When CsYIn2Br6 in R3 is calculated with PET-OMat-S (machine-learned potential), the formation enthalpy is -1.55 eV/atom.
We ran PBEsol on orthorhombic BaO<sub>3</sub> in Aea2, no. 41 (remark: doubtful: two programs disagree under PBEsol) and found that its m<sub>e</sub>* is 1.29 m_0.
We ran PBEsol+DMFT on Ti3MnAu8 in Immm and found that its max. long-lived d moment (PM state) is 3.960 μ_B and its highest instantaneous on-site magnetic moment of the d electrons is 4.037 μ_B.
We ran optB86b-vdW on rhombohedral PtCo in R-3m, no. 166 and found that its total magnetic moment per atom is 1.02 μ_B/atom. When PtCo (P4/mmm) is measured, the net moment is 1.2 μB/atom.